First-principles data

compound, space group, theory, average volume per atom [Å³ per atom], measured
L12 LaPd3, Pm-3m, r2SCAN+rVV10, 18.2, volume 18.89 Å³/atom (diffraction)
rock-salt NaH, -, MS2, 13.6, volume 14.53 Å³/atom (diffraction)
antifluorite K2Se, Fm-3m, r2SCAN+rVV10, 37.0, volume 37.69 Å³/atom (diffraction)
rock-salt NdN, -, B3LYP, 17.6, volume 16.58 Å³/atom (diffraction)
tugarinovite (MoO2), -, revPBE+D3, 11.0, volume 10.83 Å³/atom (diffraction)
gamma'-MoC, P63/mmc, PBEsol, 10.2, -
SrMgF4, P21, vdW-DF3-opt2, 13.3, "volume 13.20 Å³/atom (150 K, diffraction)"
LuNi, No. 62, BEEF-vdW, 19.2, -
HgSO4, Pmn21, revTPSS, 13.1, volume 12.59 Å³/atom (diffraction)
Pb5S2I6, C2/m, SCAN, 36.8, volume 35.26 Å³/atom (diffraction)
half-Heusler TiPtSn, F-43m, "MACE-MPA-0 (a learned potential that was trained on PBE), at its own relaxed structure and not DFT's", 20.1, volume 19.48 Å³/atom (diffraction)
Ti2SnC MAX phase, No. 194, "PBEsol, at 300 K with vibrations, on the crystal relaxed again in that", 14.7, -
BeBr2, Ibam, OFR2, 26.7, volume 26.77 Å³/atom (diffraction)
FeB-type HfSi, -, RPBE, 17.5, volume 16.97 Å³/atom (diffraction)
Cd4As2I3, No. 205, PBE, 32.6, volume 30.46 Å³/atom (diffraction)
Ti2Ag, No. 139, AM05, 16.6, -
Cs2CrO4, Pnma, BEEF-vdW, 23.4, volume 20.71 Å³/atom (diffraction)
Au2HfAl, Fm-3m, optB86b-vdW, 17.8, -
LiGaSe2, No. 33, PBE, 24.2, volume 22.98 Å³/atom (diffraction)
A15 Zr3Au, -, rev-vdW-DF2, 20.6, volume 20.64 Å³/atom (diffraction)
LiEuPSe4, Ama2, r²SCAN, 25.7, -
marcasite-type RuAs2, -, RPBE, 17.5, volume 16.61 Å³/atom (diffraction)
BaTm2ZnO5, No. 62, revPBE+D3, 13.4, volume 13.57 Å³/atom (diffraction)
cubic CaTiO3, Pm-3m, LAK, 11.6, CaTiO3 (Pnma): volume 11.17 Å³/atom (diffraction)